Simulation summary

R-phase BiFeO$_{3}$
functional: PBEsol, Reuss's bound, as under hydrostatic pressure
bulk elastic modulus: 108 GPa
lab value: bulk modulus 100 GPa (powder, synchrotron XRD in a diamond anvil cell at room temperature)

monoclinic ZrO$_{2}$
functional: r2SCAN, Reuss's bound, as under hydrostatic pressure
bulk elastic modulus: 176 GPa
lab value: bulk modulus 159 GPa (powder, 298 K, synchrotron X-ray diffraction under hydrostatic pressure)

AuGa$_{2}$ (space group Fm$\bar{3}$m)
functional: PBEsol
bulk elastic modulus: 87 GPa

FeCr2O4 (space group Fd-3m)
functional: PBE0
bulk elastic modulus: 197 GPa
lab value: bulk modulus 203.3 GPa (chromite, spinel, single crystal, 298 K, adiabatic)

Cs$_{2}$W$_{3}$O$_{9}$(TeO$_{3}$) (space group P6$_{3}$)
functional: vdW-DF-cx, Reuss's bound, as under hydrostatic pressure
bulk elastic modulus: 47 GPa

YBCO (Ba2YCu3O7)
functional: revPBE+D3, Reuss's bound, as under hydrostatic pressure
bulk elastic modulus: 113 GPa
lab value: bulk modulus 70.8 GPa (295 K, bulk YBCO with microcracks)

Mg$_{2}$Pb (space group Fm$\bar{3}$m)
functional: PBE
bulk elastic modulus: 35 GPa
lab value: bulk modulus 38.6 GPa

ferroelectric LiNbO3 (space group R3c)
functional: revPBE+D3
bulk elastic modulus: 115 GPa
lab value: bulk modulus 112 GPa

Be (space group P6$_{3}$/mmc)
functional: BLYP
bulk elastic modulus: 121 GPa
lab value: bulk modulus 109 GPa (298 K)

CoP$_{3}$ (space group Im$\bar{3}$)
functional: RPBE
bulk elastic modulus: 141 GPa
lab value: bulk modulus 152 GPa (skutterudite)

NaNO2 (space group Imm2)
functional: BLYP, Reuss's bound, as under hydrostatic pressure
bulk elastic modulus: 22 GPa
lab value: bulk modulus 21.9 GPa (single crystal, diamond-anvil single-crystal XRD)

gamma'-MoC
functional: BEEF-vdW
bulk elastic modulus: 327 GPa

CoBr$_{2}$ (space group P$\bar{3}$m1)
functional: vdW-DF2
bulk elastic modulus: 22 GPa
lab value: bulk modulus 24.9 GPa

chalcopyrite ZnSnAs$_{2}$
functional: vdW-DF2
bulk elastic modulus: 41 GPa

CsCl-type RuAl
functional: PBE
bulk elastic modulus: 205 GPa
lab value: bulk modulus 208 GPa

BaMnF4 (space group Cmc21)
functional: vdW-DF3-opt2
bulk elastic modulus: 55 GPa

hcp Cd (space group P63/mmc)
functional: HSE06, Reuss's bound, as under hydrostatic pressure
bulk elastic modulus: 45 GPa
lab value: bulk modulus 46.7 GPa (298 K, isothermal)

EuMnO$_{3}$ (space group Pnma)
functional: PBEsol, Reuss's bound at 300 K, on the crystal relaxed again in that
bulk elastic modulus: 163 GPa
lab value: bulk modulus 185 GPa (orthorhombic, 298 K, Birch-Murnaghan fit, K0' free, high-pressure synchrotron XRD)

rock-salt EuS (space group Fm-3m)
functional: r2SCANh
bulk elastic modulus: 52 GPa
lab value: bulk modulus 61 GPa (high-pressure compression)

HfB2O5 (space group P21/c)
functional: HSE06+D3
bulk elastic modulus: 248 GPa
lab value: bulk modulus 223 GPa (single crystal, synchrotron single-crystal X-ray diffraction in a diamond anvil cell)

ceria (CeO2) (space group Fm-3m)
functional: revPBE+D3
bulk elastic modulus: 177 GPa
lab value: bulk modulus 204 GPa (fluorite, 300 K)

skutterudite CeFe4P12
functional: revPBE
bulk elastic modulus: 154 GPa
lab value: bulk modulus 162 GPa (filled skutterudite, high-pressure X-ray diffraction)

corundum-type Cr$_{2}$O$_{3}$
functional: PBE
bulk elastic modulus: 207 GPa
lab value: bulk modulus 234 GPa

Ca$_{2}$CuO$_{3}$ (space group Immm)
functional: revPBE
bulk elastic modulus: 102 GPa

c-BN
functional: AM05
bulk elastic modulus: 385 GPa
lab value: bulk modulus 400 GPa (zinc blende, 300 K, adiabatic, derived from elastic constants)

PbBrF (space group P4/nmm)
functional: PBE+D3, Reuss's bound, as under hydrostatic pressure
bulk elastic modulus: 43 GPa

cyanospinel K$_{2}$Cd(CN)$_{4}$
functional: revPBE
bulk elastic modulus: 12 GPa

NaCl-type YbP
functional: AM05
bulk elastic modulus: 73 GPa
lab value: bulk modulus 104 GPa (295 K, synchrotron powder X-ray diffraction under pressure)

CoSb$_{3}$ (space group Im$\bar{3}$)
functional: PET-OMAD, Reuss's bound at 300 K, on a structure that the potential relaxed and DFT didn't
bulk elastic modulus: 86 GPa
lab value: bulk modulus 82 GPa (skutterudite, 298 K, 95% dense)

åkermanite (Ca$_{2}$MgSi$_{2}$O$_{7}$)
functional: LAK
bulk elastic modulus: 101 GPa
lab value: bulk modulus 93.5 GPa (powder, synchrotron X-ray diffraction)

chalcopyrite ZnSiP$_{2}$ (space group I$\bar{4}$2d)
functional: optB88-vdW
bulk elastic modulus: 85 GPa
lab value: bulk modulus 97.5 GPa (powder)

rhombohedral Bi$_{2}$Se$_{3}$ (space group R$\bar{3}$m)
functional: r2SCAN0, Reuss's bound, as under hydrostatic pressure
bulk elastic modulus: 21 GPa
lab value: bulk modulus 32.9 GPa (powder, equation-of-state fit)